Computed values

PBE run on rock-salt LaSb (space group Fm-3m) finished: lattice constant a = 6.546 Å, density = 6.173 g/cm³, mean distance to the nearest neighbour = 3.273 Å, shortest distance between two atoms = 3.273 Å; vs measured: a = 6.475 Å (diffraction)